GaSn2Bi (space group I-42d)
functional: SevenNet-l3i5 (machine-learned potential)
volume: 35.3 Å³ per atom

Co2Cu2Ag3Al (space group P4mm)
functional: DFT-LDA
net magnetic moment: 0.20 μB per atom

In5Sn2 (space group C2/m), neutral missing Sn atom, periodic cell with 28 atoms
functional: r²SCAN
density of states within about 0.4 eV of the Fermi level: 0.451 states/eV per atom

SrPb3 (space group Pm-3m)
functional: GGA-PBEsol
Poisson's ratio (Hill average): 0.261
longitudinal speed of sound in a polycrystal: 2.740 km/s
transverse speed of sound in a polycrystal: 1.557 km/s
elastic Debye temperature: 165.5 K
measured: Debye temperature 135 K (by heat capacity, on a polycrystal)

ZrS (space group P4/nmm), Na dopant on a Zr site, 1 out of 16
functional: GFN1-xTB (tight binding)
density of states within about 0.4 eV of the Fermi level: 2.342 states/eV per atom

ZrPt4S5Se5 (space group Cm), free-standing 2D crystal, number of layers: 2
functional: GGA-PBEsol
theoretical smallest direct gap: 0.728 eV

Ga2TeSe (space group P-6m2), Sb dopant on a Te site, 1 out of 8
functional: r2SCAN+D3(BJ)
lattice constant a: 3.924 Å
lattice constant c: 16.27 Å
mean distance from the doped site to its 3 nearest neighbours: 2.601 Å
change in volume per atom: -1.198 %

HfTiVSe6, neutral Se vacancy (next to 2 Ti and 1 V) in a sheet, 27-atom cell
functional: HSE
remark: doubtful: the average over energy may be far from the value at the Fermi level itself, and can even change the other way
density of states within about 0.4 eV of the Fermi level: 0.031 states/eV per atom